## aluminum tantalate (AlTaO$_{4}$) in P$\bar{4}$m2
DFT-PBE results
average volume per atom: 10.1 Å³ per atom
lab value: AlTaO4 (C2/m): volume = 11.73 Å³/atom (diffraction)

## MoNb$_{2}$Se$_{8}$W in Imm2, biaxially strained by +1% in the (010) plane
PBE+D3(BJ) results
average volume per atom: 20.8 Å³ per atom

## Cu$_{2}$InO$_{4}$Sc in P$\bar{3}$m1
DFT-PBEsol results
average volume per atom: 13.1 Å³ per atom

## S$_{2}$Se$_{3}$Te$_{3}$Zn$_{8}$ in Pmm2
SevenNet-0 (machine-learned potential) results
average volume per atom: 22.0 Å³ per atom

## Pt3Ni4Ge3Si in P3m1, +0.8% biaxial strain in the (0001) plane
DFT-PBEsol results
average volume per atom: 14.0 Å³ per atom

## Hf$_{2}$O$_{6}$Ti in Immm, under 4 GPa
DFT-PBE results
average volume per atom: 10.1 Å³ per atom

## CoGe$_{2}$Ti in Pmn2$_{1}$
AM05 results
average volume per atom: 13.9 Å³ per atom

## AlCu in Pm-3m
EAM (force field) results
average volume per atom: 14.0 Å³ per atom
lab value: AlCu (C2/m): volume = 14.03 Å³/atom (diffraction)